DFT results

DFT (PBEsol) predicts that CuFe5Se6 (No. 164) (-2% uniaxial strain along [11-20]) has a unit cell dimension a of 3.723 angstrom, a unit-cell parameter c of 15.17 angstrom, a D_calc of 7.623 g/cm3, an average nearest-neighbor distance ⟨dNN⟩ of 2.427 angstrom, a shortest Cu–neighbor distance in the first coordination shell of 2.548 angstrom and a largest Cu–ligand distance in the first coordination shell of 2.674 angstrom. DFT (PBEsol) gives Sc2O3 (R-3c) (at 6 GPa) a minimum optical phonon frequency ω_min at the Γ point (imaginary modes negative) of 215.0 1/cm, a mean high-frequency relative permittivity of 4.832, an orientationally averaged refractive index in the long-wavelength limit of 2.198 and a refractive index difference ne − no of -0.090. When Sc2O3 (Ia-3) at ambient pressure is measured, the electronic permittivity is 3.96 (square of refractive index). When Sc2O3 (phase not stated) at ambient pressure is measured, the refractive index is 1.994 (at 589 nm, only one index listed). MACE-MPA-0+D3(BJ) (machine-learned potential) gives WSeTe (P-6m2) (-0.75% biaxial strain in the (0001) plane) a strain energy of 1.315 meV/atom and an average in-plane stress (σxx + σyy)/2 (tensile > 0) of -1.242 GPa. rSCAN gives a sheet of W2Se3Te a calculated minimum direct band gap of 1.506 eV. PET-OMat-S (machine-learned potential) gives RhNiAl2 (No. 123) (-2.4% biaxial strain in the (001) plane) a strain energy of 7.031 meV/atom and an average in-plane stress (σxx + σyy)/2 (tensile > 0) of -3.806 GPa. DFT (PBE) gives PtPdNi2Si4 (No. 6) (+1.5% uniaxial strain along [010]) an average volume per atom of 13.8 Å3/atom. DFT (PBE) gives Cs2Ni2Cl3I3 (No. 8) (+1% uniaxial strain along [001]) a unit cell dimension a of 13.62 angstrom, a length of lattice vector b of 8.008 angstrom, a unit-cell parameter c of 6.477 angstrom, a D_calc of 4.106 g/cm3, an average nearest-neighbor distance ⟨dNN⟩ of 2.776 angstrom and a shortest I–neighbor distance in the first coordination shell of 2.755 angstrom. DFT (PBEsol) gives RbAu3Se2 (P-3m1) a ΔEf of -0.36 eV per atom. MACE-MPA-0 (machine-learned potential) predicts that YScO3 (No. 194) has a θD^el of 530.5 K. DFT (PBE) predicts that HfV2N3 (No. 164) (on the lattice of HfZr2N3) has an electronic DOS in a window of about ±0.2 eV centered on the Fermi energy of 0.558 states/eV per atom, a near-EF spin polarization of 22.52 % and a maximum atom-resolved spin moment of 0.458 μB. DFT (PBE) gives Pb3CdSeTe3 (No. 47) (remark: doubtful) an isotropic shear modulus μ (Hill approximation) of 23.70 GPa, a Hill Young's modulus EH of 60.20 GPa, a Poisson's ratio from the Hill-averaged bulk and shear moduli of 0.270, a polycrystalline P-wave velocity of 3.149 km s⁻¹, a speed of sound (shear waves, polycrystal) of 1.768 km s⁻¹ and a θD^el of 183.1 K. HSE06@PBE gives AlGa2N3 (No. 42) a calculated band gap Eg of 2.27 eV. When AlGa2N3 (alloy, P63mc) is measured, the band gap is 4.09 eV (film, photoluminescence peak). r2SCAN meta-GGA gives BaSrZrPbO6 (F-43m) (remark: doubtful) a hole eff. mass (directional harmonic avg.) of 1.300 mₑ. MACE-MPA-0 (machine-learned potential) gives FePt2Ni (No. 123) (+1.2% uniaxial strain along [001]) a strain energy of 0.852 meV/atom and a σ (uniaxial, tension positive) of 1.739 GPa. DFT (PBEsol) gives Sb2WO6 (No. 41) (+2% biaxial strain in the (010) plane) a unit cell dimension a of 5.420 angstrom, a length of lattice vector b of 16.39 angstrom, a unit-cell parameter c of 5.528 angstrom, a D_calc of 7.077 g/cm3, an average nearest-neighbor distance ⟨dNN⟩ of 1.934 angstrom and a shortest Sb–neighbor distance in the first coordination shell of 2.046 angstrom. As measured, unstrained Sb2WO6 (tungstibite, P21212) has a density of 6.9 g/cm³ (single crystal). EAM (force field) predicts that CuAl3 (No. 221) has a bulk elastic modulus of 104 GPa.